DFT results

Compound, Symmetry, System, Theory, Remark, Result, observed
Au2K2S4Sn, "P-1, triclinic", -, RPBE, -, volume 37.8 Å³/atom, volume 26.85 Å³/atom (diffraction)
B2O10Pb4S, "P2_1/c, monoclinic", -, HSE06, -, lattice constant a 7.038 Å; lattice constant b 16.071 Å; lattice constant c 9.634 Å; cell angle β 109.31 degrees, -
Cs2CuNbSe4, "Fddd, orthorhombic", -, rev-vdW-DF2, -, volume 33.0 Å³/atom, "volume 33.39 Å³/atom (293 K, diffraction)"
cubic BaF2, Fm-3m, -, vdW-DF3-opt2, -, bulk modulus 60 GPa, bulk modulus 57.6 GPa
demicheleite-(Cl) (bismuth sulfochloride), -, on the r2SCAN+rVV10 structure, "G0W0 from r²SCAN, plus r²SCAN's shift by spin-orbit coupling", -, computed least direct gap 2.26 eV, band gap 1.89 eV (SbSI type)
spinel manganese ferrite, "Fd-3m, cubic", -, rev-vdW-DF2, -, elastic constant C33 202 GPa; elastic constant C44 65.1 GPa; elastic constant C66 65.1 GPa, -
Bi2Cl8Hg3S2, "C2/m, monoclinic", -, BEEF-vdW, -, computed band gap 2.72 eV, band gap 3.26 eV (optical measurement)
cubic europium(II) fluoride, -, -, HSE06+D3, -, computed band gap 2.59 eV, -
NaCl-type rubidium hydride, -, -, revPBE+D3, -, lattice constant a 5.990 Å, "a = 6.037 Å (rock salt, X-ray diffraction)"
zincochromite (zinc chromite), -, -, revPBE+D3, "of the electrons alone, at long wavelengths", refractive index 2.44; birefringence 0.000, -
NiWO4, P2/c, -, vdW-DF2, -, formation energy -2.03 eV/atom, formation enthalpy -270.9 kcal/mol (298 K)
Heusler Co2SnTi, -, -, vdW-DF-cx, -, lattice constant a 6.016 Å, "a = 6.072 Å (295 K, X-ray powder diffraction)"
ZrSe3 (zirconium triselenide), "P2_1/m, monoclinic", -, r²SCAN+D3, "of the electrons alone, at long wavelengths", refractive index 3.05; birefringence 0.821, -
FeB-type manganese monoboride, -, -, HSEsol, -, spin moment of Mn 3.09 μB, -
alpha-antimony tetroxide, -, -, HSE06, -, formation energy -1.33 eV/atom, "formation enthalpy -907.5 kJ/mol for Sb2O4, or -1.568 eV/atom (cervantite, 298.15 K)"
BFe14Y2, "P4_2/mnm, tetragonal", -, MS2, -, lattice constant a 8.637 Å; lattice constant c 11.855 Å, "a = 8.732, c = 11.946 Å (tetragonal, single crystal)"
rock-salt calcium sulfide, "Fm-3m, cubic", -, "PET-OMAD, harmonic, on a structure that the potential relaxed and DFT didn't", -, TO phonon at Γ 230 cm⁻¹, zone-centre TO phonon 229 cm⁻¹
rhombohedral LaAlO3, R-3c, -, PBE+D3, -, volume 10.9 Å³/atom, volume 11.05 Å³/atom (diffraction)
CeCu2Si2, "I4/mmm, tetragonal", -, r²SCAN+D4, -, volume 16.2 Å³/atom, "volume 16.59 Å³/atom (198 K, diffraction)"
PbFCl-type lanthanum oxychloride, -, -, LDA, -, volume 18.3 Å³/atom, volume 19.46 Å³/atom (diffraction)
CrO2Pd delafossite, -, -, PBEsol, in its own antiferromagnetic order, magnetic moment 0.00 μB/atom, -
MnP-type PdGe, Pnma, -, HSEsol, -, formation energy -0.58 eV/atom, -
FeTi, "Pm-3m, cubic", -, BEEF-vdW, -, longitudinal speed of sound 6.98 km/s; transverse speed of sound 3.88 km/s; Debye temperature 544 K, "Debye temperature 529 K (CsCl type, Mossbauer lattice temperature from 78-295 K slope, bare Fe atom mass assumed, 57Fe Mossbauer recoil-free fraction)"
CdI2-type MgI2, P-3m1, -, PBEsol, -, formation energy -1.06 eV/atom, formation enthalpy -87.5 kcal/mol (298 K)